CH3|Si6|CH3 at −3% strain with 11×10¹² electrons per cm²
functional: our DFT code (LDA, charged gate)
electric-field-induced change in Eg: -82 meV
gate electrode voltage: 2.29 V
capacitance equivalent thickness: 1.72 nm

Mg-doped GaP (1.2×10¹⁵ cm⁻³) under +0.45% strain
functional: VASP (r2SCAN)
binding energy: 46.0 meV
rms radius r_rms: 2.45 nm
freeze-out temperature Tf: 84.3 K

HHf2OY2 [P-4m2, no. 115]
functional: PBE
E_form: -0.96 eV/atom

MoS2 grown at 1100 °C (anion share 0.7) with Nb at a doping level of 10^20.7 cm⁻³
functional: VASP (PBEsol)
common logarithm of the number of holes per cubic centimeter: 20.70
log10 of the solubility limit in cm⁻³: 20.90
solute supersaturation Δμ: -0.155 eV

InSe:Cd (20% GaSe, [Cd] = 10^16.7 cm⁻³, growth temperature 325 °C, anion share 0.6)
functional: VASP (PBEsol with hybrid band edges)
remark: in holes, at the solubility limit
log10 of the doping limit per cubic centimeter: 14.78

Cu: the Cu(100) surface with 1 O and 1 H added, structure 9de857
functional: our DFT code (PBEsol)
energy relative to the starting structure: -0.80 eV

La3Y [Pm-3m], (110) surface
functional: PBE
WF: 3.01 eV

GaLi2Pt [F-43m, no. 216], (110) surface
functional: r2SCAN+rVV10
surface energy γ: 1.18 J m⁻²

Cl/Si2/H (strain ε = −1.5%, hole concentration p = 8×10¹² cm⁻²)
functional: VASP (PBE, rigid bands)
electric-field-induced change in Eg: 17 meV
gate electrode voltage: -1.59 V
capacitance equivalent thickness: 1.58 nm

NaScTe4Zr [R3m, no. 160]
functional: r2SCAN+rVV10
computed electronic band gap of an unsupported layer: 0.00 eV

3C-SiC voltage-blocking layer 20 µm thick with a dopant concentration of 7·10¹⁵ cm⁻³
functional: Band-to-band tunnelling model with HSE06 gap and PBE momentum matrix elements
remark: an upper limit
log10 tunneling leakage at breakdown: -20 A/cm²

ordered Sr0.5Ca0.5TiO3 [Pmn21, no. 31]
functional: r2SCAN
cell volume per atom: 11.6 Å³/atom

marcasite FeS2 [Pnnm, no. 58]
functional: r2SCAN+rVV10
E_form: -0.57 eV/atom
expt.: formation enthalpy = -169.4 kJ/mol, or -0.5852 eV/atom (marcasite, 298 K)

CLYC (Cl6Cs2LiY), start: r²SCAN
functional: GW (G₀W₀@r2SCAN)
computed bandgap energy: 8.16 eV
expt.: band gap = 7.5 eV (estimate from optical spectroscopy)

Cs2Al2O(PO4)2 [P-1]
functional: G₀W₀@r2SCAN
smallest direct quasiparticle gap from G0W0 on top of r2SCAN: 8.71 eV
ΔEg (direct minus fundamental, G0W0 from r²SCAN): 0.14 eV

NiSe2 [P2/m, no. 10]
functional: r2SCAN+rVV10
largest atomic magnetic moment: 0.80 μB
magnetisation μ0M: 0.00 T
abs(P(EF)): 0.0 %

Ta3Ni4Sn4 [I-42m], (101) surface
functional: RPBE
RPBE ΔE_ads(*Cl): -1.95 eV
RPBE adsorption energy of OH: -1.46 eV
DFT-RPBE adsorption energy of atomic chlorine minus that of OH: -0.49 eV

Ce(NH2)N [P21], (20-1) surface
functional: r2SCAN+rVV10
surface energy γ: 0.61 J m⁻²

LaP3Zn3 [Pnma, no. 62]
functional: r2SCAN+rVV10
cell volume per atom: 19.3 Å³/atom

Cu6Rh14Sn9 [C2/m, no. 12], (001) surface
functional: r2SCAN
remark: on (001), nearest to Rh
CH4 dissociated-state energy with the fragments next to each other (r2SCAN meta-GGA): 0.29 eV

CoSi3Th [I4mm, no. 107]
functional: r2SCAN+rVV10
magnetization M: 0.00 μ_B/atom

ThRhSb [Pnma]
functional: r2SCAN
magnetization M: 0.00 μ_B/atom

Ag2Re3Se6 [C2/c, no. 15]
functional: r2SCAN
cell volume per atom: 24.6 Å³/atom

YSbTe [I4/mmm]
functional: r2SCAN+rVV10
magnetization M: 0.00 μ_B/atom